Y₅ScTa₂O₁₄ (space group C2/m) was studied in mBJ, where its computed VBM–CBM gap equals 4.52 eV.
Within rev-vdW-DF2, Te (space group Pm3̄m) (starting from the R3̄m structure) is found to have a computed VBM–CBM gap of 0.00 eV. Measurements on Te (P3121) find a band gap of 0.33 eV (298 K).
half-Heusler ScNiBi (space group F4̄3m) (biaxial ε_∥ = -2.4%, (001) plane) was studied in HSE06, where its computed VBM–CBM gap equals 0.20 eV.
Within PBEsol, stannite-type Cu₂ZnSnSe₄ (-2.4% biaxial strain in (110), no Poisson relaxation) is found to have a computed VBM–CBM gap of 0.00 eV. Experimentally, unstrained Cu2ZnSnSe4 (I-4) has a band gap of 1.0 eV (direct).
SnO₂ (space group I4/m) was studied in HSE06@PBE, where its computed VBM–CBM gap equals 3.24 eV. Experiment gives SnO2 (P42/mnm) a band gap of 3.6 eV (300 K, optical).
Cu2Sc2S3Se (space group C2) was studied in revPBE, where its computed VBM–CBM gap equals 1.16 eV.
Mg₂CdCaSe₄ (space group Cm) (biaxial ε_∥ = +3%, (001) plane) was studied in PBEsol, where its computed VBM–CBM gap equals 1.71 eV.
ordered SrZr₀.₅Hf₀.₅O₃ (space group P4/mbm) was studied in HSE06@PBE, where its computed VBM–CBM gap equals 5.75 eV.
WMo2N3 (space group P-6m2) was studied in PW91, where its computed VBM–CBM gap equals 0.00 eV.
Within HSE06, ordered In₀.₅Ga₀.₅Se (space group Cm) is found to have a computed VBM–CBM gap of 1.14 eV.
Within PBE, BaLa₃As₃S (space group P6̄m2) is found to have a computed VBM–CBM gap of 0.81 eV.
Within PBE, Al3V3As8 (space group R3) is found to have a computed VBM–CBM gap of 0.00 eV.
PdNiGe₂ (space group Pmn2₁) (+1% strain applied along the [100] axis) was studied in PBE, where its computed VBM–CBM gap equals 0.00 eV.
Within PBE, Li2TiF6 (space group P42/mnm) (on the lattice of Li2MnF6) is found to have a computed VBM–CBM gap of 4.53 eV.
TiScAl₂O₆ (space group R3) was studied in HSEsol, where its computed VBM–CBM gap equals 0.00 eV.
Pb₃Nb₂SnO₉ (space group Cm) (lattice parameters set to Pb₃Ti₂SnO₉ values) was studied in r2SCAN, where its computed VBM–CBM gap equals 0.00 eV.